DFT results

crystal  symmetry  system  measured  theory  remark  result
VAgSrTe3  P2_1/m  neutral vanadium antisite on the Ag site, supercell size: 24 atoms  -  r2SCAN  -  electronic density of states near the Fermi level (within about 0.4 eV) 0.443 states/eV per atom; spin polarization near E_F 88.80 %; M_tot per cell 12 μ_B; largest local magnetic moment (spin contribution) 2.562 μ_B
CuY3  P4/mmm  (110) surface plane, slab thickness = 7.3 Å  -  LDA  -  workfunction 2.45 eV
In2AgNaTe4  I-42m  -  -  PBEsol  doubtful: the gap is so narrow that the bands may be inverted  reciprocal of the direction-averaged inverse hole effective mass 0.141 mₑ
MoTaTe4  Pmn2_1  sheet, 1-layer  -  LDA  -  workfunction 5.07 eV
Nb2Pd4TlGa  Pmmm  -  -  BEEF-vdW  -  electronic density of states near the Fermi level (within about 0.4 eV) 0.683 states/eV per atom
Sc3Cu2Zn  P4/mmm  Al substituting for Zn, 1 in 4  -  r2SCAN  -  a 3.275 Å; unit-cell parameter c 9.871 Å; ⟨d⟩ from the doped site to its 8 NNs 2.912 Å; per-atom volume change ΔV/V_0 0.535 %
NbO  Pm-3m  -  -  PBEsol+DMFT  -  largest long-lived d-shell local moment in the paramagnetic state 0.071 μ_B; instantaneous d-shell moment (maximum over sites) 1.579 μ_B
cubic perovskite strontium metasilicate  -  substitutional Au impurity at the Si site (Au_{Si}), site fraction 1/8  -  HSE06  -  calculated max. energy gap near E_F 2.874 eV; calculated E_LUMO − E_HOMO 0.875 eV; M_tot per cell 1 μ_B; largest local magnetic moment (spin contribution) 0.471 μ_B
Al6Ag  I4/mmm  (001) surface plane, slab thickness = 13.7 Å  -  r2SCAN+D4  -  electronic density of states near the Fermi level (within about 0.2 eV) 0.382 states/eV per atom
SnGe14C  P3m1  neutral Ge vacancy (V_{Ge}) (site 13 of 14), supercell size: 48 atoms  -  r2SCAN  -  mean outward NN displacement Δr around the defect 0.540 Å; max. displacement of host atoms 1.118 Å
WSTe  P-6m2  Cl substituting for Te, 1 in 8  -  r2SCAN+D3(BJ)  -  calculated E_LUMO − E_HOMO 0.000 eV
chalcopyrite copper aluminium disulphide  -  substitutional Sb impurity at the Cu site (Sb_{Cu}), site fraction 1/10  undoped CuAlS2 (chalcopyrite, I-42d): band gap 3.46 eV  HSE06  -  calculated max. energy gap near E_F 1.703 eV; calculated E_LUMO − E_HOMO 1.703 eV
CrMn2GeN  I4/mcm  -  -  MACE-MPA-0 (machine-learned potential)  doubtful  Hill-averaged shear modulus G_H 70.26 GPa; VRH Young's modulus 177.7 GPa; elastic stiffness constant C11 226.3 GPa; elastic stiffness constant C12 70.92 GPa; elastic stiffness constant C13 61.11 GPa; elastic stiffness constant C33 299.7 GPa
Mn2YB2  I4/mmm  substitutional C impurity at the B site (C_{B}), site fraction 1/10  -  HSE06  doubtful: the cell isn't fully relaxed  electronic density of states near the Fermi level (within about 0.4 eV) 0.319 states/eV per atom; spin polarization near E_F 13.61 %; M_tot per cell 36.84 μ_B; largest local magnetic moment (spin contribution) 3.998 μ_B
MgPd5Ag4  P4/mmm  -  -  vdW-DF-C09  -  electronic density of states near the Fermi level (within about 0.2 eV) 0.271 states/eV per atom
Li2S (dilithium sulfide)  P6_3/mmc  (11-20) surface plane, slab thickness = 7.8 Å  -  HSE06@PBE  -  valence band maximum below the vacuum level 5.76 eV
ZnNiHfMg  F-43m  -  -  r2SCAN  -  formation energy per atom -0.25 eV/atom
Cu2SnS2Se  Cmc21  (110) surface, 5.8 Å film  -  WC  -  E_vac − E_CBM 4.36 eV
SrO2 (strontium dioxide)  Cmcm  -  SrO2 (I4/mmm): volume 13.76 Å³/atom (diffraction)  HSE06  -  V/N 17.4 Å³ per atom
ZnHg4Cd3S8  Pm  neutral S vacancy (V_{S}) (site 3 of 8), supercell size: 32 atoms  -  B3LYP  -  calculated max. energy gap near E_F 1.994 eV; calculated E_LUMO − E_HOMO 1.994 eV
YScAl2N4  R3m  (11-20) surface, 4.7 Å film  -  HISS  -  E_vac − E_CBM 2.05 eV
Pb7Se6Te  R-3m  neutral Se vacancy (V_{Se}) (site 2 of 3), supercell size: 42 atoms  -  HSE06  -  mean outward NN displacement Δr around the defect -0.092 Å; max. displacement of host atoms 0.234 Å
Al5Mo  R-3c  substitutional Cd impurity at the Mo site (Cd_{Mo}), site fraction 1/8  -  r2SCAN+SOC  -  electronic density of states near the Fermi level (within about 0.4 eV) 0.306 states/eV per atom
GaSc3Mg2O8  Cm  substitutional S impurity at the O site (S_{O}) (site 5 of 8), site fraction 1/16  -  HSE06  -  calculated max. energy gap near E_F 4.237 eV; calculated E_LUMO − E_HOMO 4.237 eV
In2Cu2MgS5  Cm  -  -  r2SCAN  -  reciprocal of the direction-averaged inverse hole effective mass 0.770 mₑ
ZnCs2Cl3F2  Amm2  -  -  LDA  doubtful: it relaxed to a cell whose proportions differ from the given one's by over 8%  V/N 23.1 Å³ per atom
AlNiW  Cmmm  (100) surface plane, slab thickness = 8.1 Å  -  HSE06  doubtful: it includes the strain energy of another functional's geometry  γ_surf 2.46 J/m²
Al8Ni3  C2/m  -  -  LDA  -  electronic density of states near the Fermi level (within about 0.4 eV) 0.488 states/eV per atom
ZnNi2La2  Immm  (100) surface plane, slab thickness = 6.5 Å  -  HSE12s+SOC  -  workfunction 2.73 eV
CsCO3  R-3c  -  -  MACE-MPA-0 (machine-learned potential)  doubtful: it relaxed to a cell whose proportions differ from the given one's by over 8%  formation energy per atom -1.61 eV/atom
Hg3Cd2S3Se2  Imm2  substitutional As impurity at the Se site (As_{Se}) (site 2 of 2), site fraction 1/6  -  r2SCAN  -  ΔE_sub 1.81 eV
RbCl2F  P4/mmm  (110) surface, 8.4 Å film  -  HSE06  -  mean NN distance 2.335 Å; extent of the slab's atomic coordinates along the surface normal 5.896 Å; shortest interatomic distance d_min 2.028 Å